We ran r²SCAN+rVV10 on Ag$_{18}$Bi$_{5}$AuSe$_{18}$ (silver bismuth gold selenide) (P1, No. 1) and found that its volume is 23.1 A^3/atom.
We ran DFT (r2SCAN) on Ba$_{12}$Ru$_{3}$WO$_{28}$ (barium ruthenium tungsten oxide) (P$\bar{1}$, No. 2) and found that its volume is 16.3 A^3/atom.
When tetragonal lanthanum dicarbide (I4/mmm, No. 139) is calculated with DFT (r2SCAN), the volume is 17.1 A^3/atom. In the lab, it shows a volume of 16.95 Å³/atom (diffraction).
We ran DFT (LDA) on HfTi$_{4}$N$_{6}$ (hafnium titanium nitride) (Cmcm, No. 63) and found that its volume is 9.6 A^3/atom.
When Mn4Co3 (I4/mmm) is calculated with DFT (r2SCAN), the volume is 11.9 A^3/atom.
When NiAl8W7O32 (C2) is calculated with r²SCAN+U, the volume is 10.0 A^3/atom.
When CaLu$_{2}$O$_{4}$ (calcium lutetium oxide) (Pnma, No. 62) is calculated with hybrid DFT (HSE06), the volume is 13.3 A^3/atom. Experimentally, it has a volume of 13.29 Å³/atom (diffraction).
When WSiO5 (P4/n) is calculated with DFT (r2SCAN), the volume is 12.0 A^3/atom.
When LaNiO$_{3}$ (lanthanum nickel oxide) (Pnma, No. 62) is calculated with DFT (r2SCAN), the volume is 11.3 A^3/atom. Experimentally, LaNiO3 (R-3c) has a volume of 11.25 Å³/atom (diffraction).
When B2 YAl is calculated with DFT (r2SCAN), the volume is 23.4 A^3/atom.
When Ti3RhC2 (P63/mmc) is calculated with DFT (r2SCAN), the volume is 11.9 A^3/atom.
When Pr3Re2O10 (C2/m) is calculated with r²SCAN+rVV10, the volume is 12.9 A^3/atom.
When manganese bismuth selenide (C2/m, No. 12) is calculated with r²SCAN+rVV10, the volume is 26.5 A^3/atom.
We ran revTPSS on La$_{2}$AgIn$_{8}$ intermetallic (P4/mmm, No. 123) and found that its volume is 25.2 A^3/atom.
We ran DFT (r2SCAN) on Sc$_{4}$HfN$_{5}$ (scandium hafnium nitride) (Immm, No. 71) and found that its volume is 11.4 A^3/atom.
We ran DFT (r2SCAN) on Sc$_{2}$FeIr$_{5}$B$_{2}$ (scandium iron iridium boride) (P4/mbm, No. 127) and found that its volume is 13.3 A^3/atom. Experimentally, it has a volume of 13.30 Å³/atom (diffraction).